Calculated properties

| compound | symmetry | case | measured | functional | remark | result |
|---|---|---|---|---|---|---|
| Si4Ge3C | P3m1 | - | - | rSCAN | doubtful: it includes the strain energy of another functional's geometry | ΔE_f 0.31 eV per atom |
| SrMg2FeH8 (10-10) surface | P-3m1 | 7.8 Å thick layer | - | PBE | doubtful | surface energy 0.48 J m⁻² |
| VMo2GeSi5 (0 1 0) surface | Cm | 4.5 Å thick layer | - | r2SCAN | doubtful: it includes the strain energy of another functional's geometry | surface energy 2.02 J m⁻² |
| ordered Mg0.5Zn0.5O (0 1 0) surface | C2/m | 4.5 Å thick layer | - | PBEsol | - | CBM depth below vacuum 4.28 eV |
| CuAl2-type CrSb2 (1 0 1) surface | I4/mcm | 8.5 Å thick layer | - | PBEsol | - | density of states within about 0.4 eV of the Fermi energy 0.829 states/eV per atom; near-E_F spin polarization 21.25 %; largest on-site spin moment 2.784 μ_B |
| ZrSnN2Cl2 | Pmm2 | - | - | PET-MAD-S 1.6+D3(BJ) (machine-learned potential) | - | V/N 19.4 Å3/atom |
| MnZn (1 1 0) surface | Pm-3m | 6.2 Å thick layer | - | PBEsol | - | surface energy 1.86 J m⁻² |
| TaReS2Te2 | Imm2 | - | - | PBE | - | density of states within about 0.4 eV of the Fermi energy 0.493 states/eV per atom |
| ordered Hf0.5Zr0.5N | C2/m | point defect C(N) (next to 2 Hf and 4 Zr), dopant: C, 12.5% | - | r2SCAN | - | density of states within about 0.4 eV of the Fermi energy 0.281 states/eV per atom |
| Ni3Sn-type LaAl3 | P6_3/mmc | - | - | PBEsol | - | calculated E_gap 0.00 eV |
| ordered Sc0.5In0.5N (11-20) surface | R-3m | 8.1 Å thick layer | - | PBEsol | - | work function φ 4.19 eV |
| Ga3PAs2 (0 1 0) surface | Imm2 | 17.8 Å thick layer | - | HSE06@PBE | - | CBM depth below vacuum 3.84 eV |
| BiSb3Se2Te4 | Pm | two-dimensional crystal, 2-layer stack | - | MACE-MPA-0+D3(BJ) (machine-learned potential) | - | cleavage energy E_cl 0.44 J m⁻² |
| hcp Cu (11-20) surface | - | 7.7 Å thick layer | Cu (fcc, Fm-3m): mean surface energy 1.75 J/m² | LDA | doubtful: it includes the strain energy of another functional's geometry | surface energy 2.06 J m⁻² |
| In2ClI | C2/m | - | - | PBEsol | - | V/N 31.5 Å3/atom |
| rock-salt HfN (0 0 1) surface | Fm-3m | 11.4 Å thick layer | - | LDA | - | surface energy 1.95 J m⁻² |
| Pt5InPb | P4/mmm | point defect V(In)[0], 28-atom supercell, referenced to the pure elements | - | r2SCAN | doubtful: it includes the strain energy of another functional's geometry | formation enthalpy 3.05 eV |
| TiSn3S7Se | Cm | - | - | PBEsol0 | - | calculated max. energy gap near E_F 1.769 eV; calculated occupied-unoccupied gap 1.769 eV |
| InGaAlP3 | P3m1 | point defect Si(P) (next to 1 Ga and 3 In), 1 out of 12 | - | PBE | - | unit-cell edge length a 3.984 angstrom; unit-cell edge length c 9.909 angstrom; average bond length at the dopant site (4 nearest neighbors) 2.506 angstrom; per-atom volume change ΔV/V_0 0.417 % |
| orthorhombic tridymite (SiO2) | C222_1 | (1 1 0)-oriented surface, 4.4 Å thick layer | SiO2 (phase not stated): mean surface energy 0.307 J/m² (silica) | PBE+D3(BJ) | doubtful: it includes the strain energy of another functional's geometry | surface energy 0.63 J m⁻² |
| ordered PtS0.5Te0.5 | R3m | - | - | PBE+D3(BJ) | - | density of states within about 0.2 eV of the Fermi energy 0.530 states/eV per atom; ⟨v_F⟩ 6.528 10⁵ m/s |
| Hf8Al3Ge | P422 | In substituting for Al (site 2 of 3), 1 in 6 | - | PBEsol | - | energy of substitution 0.81 eV |
| rock-salt LaSb | Fm-3m | - | volume 33.93 Å³/atom (diffraction) | PBE | - | V/N 35.3 Å3/atom |
| wurtzite ZnO (10-10) surface | - | 8.4 Å thick layer | electron affinity 4.6 eV ((10-10) face) | HSE06@PBE | - | CBM depth below vacuum 4.65 eV |